| Compound | Symmetry | System | Functional | Result | lab value |
|---|---|---|---|---|---|
| MoS2 | - | sheet, -1.5% uniaxial strain along a shortest lattice vector | r2SCAN meta-GGA | electron affinity χ 4.29 eV | - |
| tetragonal Fe₅Co₄Mn | P4/mmm, #123 | - | MACE-MPA-0 (machine-learned potential) | mean atomic volume 11.6 Å3/atom | - |
| Tl-2201 (Tl-2201) | I4/mmm, #139 | +3% [110] uniaxial strain | DFT (PBE) | mean atomic volume 16.7 Å3/atom | unstrained Tl2Ba2CuO6 (Cmce): volume 15.87 Å³/atom (diffraction) |
| GaInN2 | Pmc21 | Pm order with 67% unlike pairs | GFN1-xTB (tight binding) | mean atomic volume 14.9 Å3/atom | - |